| Crystal | Symmetry | System | Functional | Remark | Result | expt. |
|---|---|---|---|---|---|---|
| InBi₄Se₇ | No. 164 | neutral V_{Se} (site 2 of 4), 36-atom supercell | PBEsol+D3(BJ) | - | electronic density of states near the Fermi level (within about 0.4 eV) 0.195 states/eV per atom | - |
| Ti2AlN | P63/mmc | Na substituting for Ti, 1 in 16 | DFT-r2SCAN | - | electronic density of states near the Fermi level (within about 0.4 eV) 0.415 states/eV per atom | - |
| Ag₅Cu₂ | No. 12 | (100) surface, 4.7 Å thick film | DFT (LDA) | - | calculated energy band gap 0.00 eV | - |
| Au₅Cu₄ | No. 139 | (001) surface, 5.5 Å thick film | EAM (force field) | - | specific surface energy 1.29 J/m² | - |
| Mg₂Ni₃B | No. 166 | neutral B_{Ni}, 24-atom supercell, referenced to the pure elements | DFT (LDA) | doubtful: it includes the strain energy of another functional's geometry | E_form 1.20 eV | - |
| α-Zr₂N₂S | - | (112̄0) surface, 3.6 Å thick film | DFT-HSE06 | - | CBM depth below vacuum 3.49 eV | - |
| In₅AlAsP₅ | No. 146 | - | DFT-HSE06 | - | E_f -0.38 eV per atom | - |
| ZrPbO₄ | No. 88 | - | MACE-MPA-0 (machine-learned potential) | without LO-TO splitting | highest Γ-point phonon frequency 569 1/cm | - |
| TiAg₂Cu₃Al₄ | No. 8 | (010) surface, 8.3 Å thick film | DFT-PBEsol | - | specific surface energy 1.24 J/m² | - |
| Cs2AgAuF6 | I4/mmm | - | DFT-HSE06 | - | E_f -1.87 eV per atom | - |
| tungstenite (tungsten disulfide) | No. 194 | two-dimensional (2D) nanosheet, 3 ML | HSE06@PBE | - | ionization potential (IP) 5.38 eV | WS2 (R3m): ionisation energy 5.74 eV (film, 1 layer) |
| ordered Sc₀.₅Al₀.₅N | - | slab model of the (001) surface, ~8 Å thick ({100} of the parent cubic lattice), outermost Sc replaced by In | DFT-PBEsol | - | CBM depth below vacuum 2.47 eV | - |
| Al₄Ga₂PN₅ | No. 5 | - | DFT-r2SCAN | - | reciprocal of the direction-averaged inverse hole effective mass 0.476 m0 | - |
| Cs₂Al₂As₂O₉ | No. 2 | P_{As}, substitution level 1/8 | PBE0-1/3 | - | calculated largest gap near EF 7.520 eV; calculated HOMO-LUMO energy gap ΔEHL 7.520 eV | - |
| 2H-copper aluminum oxide | - | - | RS-DDH | - | calculated largest gap near EF 3.738 eV; calculated HOMO-LUMO energy gap ΔEHL 3.738 eV | - |
| MgLa₂N₂ | No. 139 | (101) surface, 10.8 Å thick film | r2SCAN+SOC | doubtful: it includes the strain energy of another functional's geometry | specific surface energy 1.13 J/m² | - |
| Ag₂GeSSe₂ | No. 36 | (100) surface, 18.2 Å thick film | DFT-HSE06 | - | CBM depth below vacuum 4.43 eV | - |
| CrPtNi₃ | No. 12 | (100) surface, 19.0 Å thick film | WC | - | E_vac − EF 4.10 eV | - |
| HfTi₂N | No. 65 | (100) surface, 11.4 Å thick film | DFT-PBEsol | - | specific surface energy 2.14 J/m² | - |
| CdZn2S2Te | P3m1 | (11-20) surface, 8.1 Å film | r2SCAN+D3(BJ) | - | ionization potential (IP) 5.74 eV | - |
| ordered MgSe₀.₅Te₀.₅ | No. 122 | (110) surface, 17.5 Å thick film | DFT-HSE06 | - | specific surface energy 0.41 J/m² | - |
| CoSb2-type iridium pernitride | - | - | TPSS | - | calculated energy band gap 0.37 eV | - |
| Sc₃As₂ | No. 62 | (010) surface, 7.7 Å thick film | DFT-PBEsol | - | E_vac − EF 3.52 eV | - |
| MgNi₉Sb₂ | No. 123 | - | PBEsol+DMFT | - | largest paramagnetic-state d-shell local moment at long times 0.246 Bohr magnetons; largest instantaneous d-shell moment m_inst 0.985 Bohr magnetons | - |